compound; symmetry; case; measured; functional; remark; result
B2 cobalt monosilicide; -; -; CoSi (P213): bulk modulus 207 GPa; r²SCAN; -; K0 214 GPa
trigonal Bi₂Ge₂Se₅; P-3m1, No. 164; -; -; vdW-DF-cx; -; "equilibrium crystal shape (ECS) elongation 1; equilibrium morphology flatness 2.67; dominant facet family's share of the equilibrium crystal shape (ECS) area 55 %; average surface energy γ_avg of the Wulff particle 0.31 J/m2; formation energy at a particle size of 5 nm -0.239 eV per atom; sphericity of the Wulff shape 0.78"
cubic In₄GeS₄; Pa-3, No. 205; -; -; HSEsol; -; theoretical band gap 2.07 eV
O3-NaScO₂; -; v_{O}⁰ center; -; HSE06; -; change in net magnetic moment per vacancy 0.00 Bohr magnetons
rhombohedral Ga₃VO₇; R3m, No. 160; -; -; a search for hops corrected in HSE06 (with a learned potential, which alone relaxed some or all structures); -; copper interstitial migration energy along the most favorable pathway (HSE06) 0.286 eV
orthorhombic Ba₂InI; Cmcm, No. 63; -; -; r2SCAN+rVV10; -; "density ρ 5.52 g/cm^3; signed distance to the hull of all other phases (positive above) 62 meV per atom; cohesion energy 3.18 eV per atom; N(EF) 0.18 per eV per atom"
Hf4ZrC5; I4/m; (310) surface; -; RPBE; on (310), C next to Hf, H to C and Hf; "dissociative adsorption barrier of gas-phase CH₄ (RPBE) 1.444 eV; CH₄ dissociation TS energy (RPBE) 1.44 eV"
monoclinic Sc₂Mn₃Ir; C2/m, No. 12; -; -; r²SCAN; -; V/N 16.3 Å³ per atom
tetragonal Cs₂MgBr₄; I4/mmm, No. 139; -; -; r²SCAN; -; magnetic moment 0.00 μ_B/atom
tetragonal Nb₄NiSi; P4/mcc, No. 124; -; -; r2SCAN+rVV10; -; "modulus of rigidity 113 GPa; Young's modulus E 286 GPa"
ScGeSi; Cmcm; -; -; r²SCAN; -; K0 90 GPa
tetragonal Co₈Ga; I4/mmm, No. 139; tin dissolved at low concentration; -; r²SCAN; -; "E_sol(Sn) 0.80 eV; ΔH_sol(Sn) at saturation 0.80 eV; ΔV per Sn atom 6.5 Å3"
hexagonal Na₂ReO₃; P6₃/mcm, No. 193; -; -; r²SCAN; -; "modulus of rigidity 36 GPa; Young's modulus E 90 GPa"
Nb4O5; P42/nmc; neutral O vacancy; -; r²SCAN; -; change in net magnetic moment per vacancy 0.00 Bohr magnetons
tetragonal Li₂BaTe₂(103) slab; I4/mmm, No. 139; -; -; r²SCAN; -; γ_surf 0.31 J/m2
tetragonal BaAuSn₃; I4mm, No. 107; v_{Sn}⁰ center; -; LDA; -; change in net magnetic moment per vacancy 0.00 Bohr magnetons
cubic Be₄TeO₇; F-43m, No. 216; -; -; a calculation of effective masses (r2SCAN on HSE06's structure, without spin-orbit coupling); -; "electron density-of-states effective mass 0.35 mₑ; valence-band DOS effective mass 6.16 mₑ; average hole effective mass 2.57 mₑ; smallest principal value of the conduction-band effective mass tensor 0.35 mₑ; effective electron mass mn* in the direction of largest mass 0.35 mₑ; energy separation between the CBM and the opposite-spin conduction band edge 0.00 eV"
orthorhombic LiSr₂Zn(001) slab; Amm2, No. 38; -; -; r²SCAN; -; γ_surf 0.36 J/m2
rhombohedral ordered PbTe₀.₅S₀.₅; R-3m, No. 166; -; -; HSE06; -; theoretical band gap 0.96 eV
Ag2Al2Te3Se; C2; (11-1) surface; -; DD-RSH-CAM, as a correction to r2SCAN+rVV10; -; "IP (DD-RSH-CAM) 5.98 eV; DD-RSH-CAM electron affinity 3.40 eV"
rhombohedral Li₁₅Ba₂Al₂; R-3m, No. 166; -; -; r2SCAN+rVV10; -; E_f -0.03 eV per atom
Li4Mg; R-3m; (01-15) surface; -; r²SCAN; -; vacuum work function 3.46 eV
monoclinic Sr₂Ti₆O₁₃; C2/m, No. 12; -; volume 12.38 Å³/atom (diffraction); r²SCAN; -; V/N 12.2 Å³ per atom
hexagonal Ti₃Fe₂Si₃(11-22) slab; P6₃/mcm, No. 193; -; -; r²SCAN; -; γ_surf 2.14 J/m2
chalcopyrite MgSnAs₂; -; gap: G0W0, wavelength: 589, thickness: 500; -; r2SCAN+rVV10 with independent particles and G0W0's gap, where absorption reaches 1 per μm; -; E(α = 1 μm⁻¹) 1.59 eV
tetragonal CdAsP(001) slab; P4₃2₁2, No. 96; -; -; r²SCAN; -; r²SCAN adsorption energy E_ads of molecularly adsorbed CH₄ -0.11 eV
triclinic TlI₇; P-1, No. 2; -; -; HSE06; -; theoretical band gap 1.59 eV
tetragonal BaSr₃Bi₂O; I4mm, No. 107; -; -; r²SCAN; -; V/N 33.2 Å³ per atom
Ba3Bi2RuO9; P-1; -; -; r²SCAN; -; E_f -2.03 eV per atom
wolframite-type NiMoO4; P2/c; -; NiMoO4 (C2/m): ordered moment 1.62 μB (for Ni, 1.5 K, neutron powder diffraction); r²SCAN; -; "largest atomic magnetic moment 1.60 Bohr magnetons; magnetisation μ0M 0.00 T; energy change from FM to the most stable non-FM ordering -21.8 meV per magnetic atom"
hexagonal CePt₄B(10-13) slab; P6/mmm, No. 191; -; -; r²SCAN; -; γ_surf 1.64 J/m2
monoclinic Bi₁₆Zr₇SnO₄₀; Cm, No. 8; -; -; r2SCANh; -; V/N 13.3 Å³ per atom